Simulation summary

LaOBr (lanthanum oxybromide) (P4/nmm, No. 129) (pressure: 1 GPa) was studied in optB88-vdW, where its mean atomic volume equals 21.3 Å3/atom. Measurements on LaOBr (P4/nmm) at ambient pressure find a volume of 21.07 Å³/atom (diffraction).

Within HSE06, ordered PdIn0.5Ga0.5 (P4/mmm, No. 123) is found to have a mean atomic volume of 16.0 Å3/atom.

CaB2S4 (Cccm, No. 66) was studied in r²SCAN, where its mean atomic volume equals 18.0 Å3/atom.

NbCoGa2 (P4/mmm, No. 123) was studied in MACE-MPA-0 (machine-learned potential), where its mean atomic volume equals 14.2 Å3/atom.

In2BAlSb4 (Pm, No. 6) was studied in PET-MAD-S 1.6 (machine-learned potential), where its mean atomic volume equals 28.8 Å3/atom.

InRu2Al3 (P4/mmm) was studied in HSE06, where its mean atomic volume equals 15.0 Å3/atom.

Within SCAN+rVV10, CsS (Immm, No. 71) is found to have a mean atomic volume of 41.7 Å3/atom. When it is measured, the volume is 43.97 Å³/atom (diffraction).

ordered KNa0.5Li0.5ZnTe2 (C222, No. 21) was studied in r²SCAN, where its mean atomic volume equals 30.1 Å3/atom.

Within r²SCAN, BaPb3Te4 (Cmmm, No. 65) is found to have a mean atomic volume of 37.2 Å3/atom.

CuBr3 (C2/m, No. 12) was studied in r2SCAN+D3(BJ), where its mean atomic volume equals 24.7 Å3/atom.

RuSe2 (C2/m) was studied in optB88-vdW, where its mean atomic volume equals 21.4 Å3/atom. In experiments on RuSe2 (Pa-3), the volume is 17.41 Å³/atom (diffraction).

Within PET-OMat-S (machine-learned potential), V5Pb (Cmmm, No. 65) is found to have a mean atomic volume of 15.1 Å3/atom.

Nb4Pt (I4/m, No. 87) was studied in r²SCAN, where its mean atomic volume equals 17.4 Å3/atom.

CaMgVI6 (P312, No. 149) (+1% biaxial strain parallel to (0001)) was studied in r2SCAN+D3(BJ), where its mean atomic volume equals 36.3 Å3/atom.

Within N12, BeCd3Se4 (I-42m, No. 121) is found to have a mean atomic volume of 24.8 Å3/atom.

Li2SiS3 (Cc) was studied in LC-ωPBE, where its mean atomic volume equals 19.0 Å3/atom.

Within vdW-DF-cx, orthorhombic ruthenium diboride (+1% biaxial strain parallel to (100)) is found to have a mean atomic volume of 9.1 Å3/atom. Measurements on unstrained RuB2 (Pmmn) find a volume of 8.97 Å³/atom (diffraction).

Within PET-OMat-S (machine-learned potential), Si3Ge7 (R3m) (-2% biaxial strain in the (0001) plane) is found to have a mean atomic volume of 22.0 Å3/atom.

Within PET-OMAD-S (machine-learned potential), Ta5W (Cmmm) is found to have a mean atomic volume of 17.3 Å3/atom.

Y2MoO2 (I4/mmm, No. 139) was studied in PBEsol (remark: not the ground state), where its mean atomic volume equals 18.2 Å3/atom.

Ba2ZrSnO6 (I4/m) was studied in rigid-ion Morse (force field), where its mean atomic volume equals 14.4 Å3/atom.

TiVZn4 (F-43m, No. 216) was studied in PBEsol (remark: not the ground state), where its mean atomic volume equals 13.9 Å3/atom.

Within LDA, WSn3S3Se5 (P3m1, No. 156) is found to have a mean atomic volume of 22.3 Å3/atom.

Within PBEsol, Ga2Te3 (I41md) is found to have a mean atomic volume of 34.4 Å3/atom.

Within PET-OMAD-S (machine-learned potential), ordered Hg0.5Zn0.5S0.5Se0.5 (R3m, No. 160) (-1% biaxial strain parallel to (0001)) is found to have a mean atomic volume of 23.5 Å3/atom.

B2 rhodium aluminide (Pm-3m, No. 221) (-2% biaxial strain parallel to (111)) was studied in LDA, where its mean atomic volume equals 12.6 Å3/atom.

Al2Te3 (aluminum telluride) (Imm2, No. 44) was studied in PET-MAD-S 1.6 (machine-learned potential), where its mean atomic volume equals 32.4 Å3/atom.

RbMgZnBO3Br2 (R3) was studied in r²SCAN, where its mean atomic volume equals 23.8 Å3/atom.

Y4Lu2WO12 (P-1, No. 2) was studied in PBEsol, where its mean atomic volume equals 13.1 Å3/atom.

SrZnSn3 (I4mm, No. 107) was studied in PBEsol, where its mean atomic volume equals 27.0 Å3/atom.

NbS2H (R3m, No. 160) was studied in PET-MAD-S 1.6+D3(BJ) (machine-learned potential), where its mean atomic volume equals 15.4 Å3/atom.

SnGeSi4 (Imm2, No. 44) was studied in PBEsol, where its mean atomic volume equals 22.6 Å3/atom.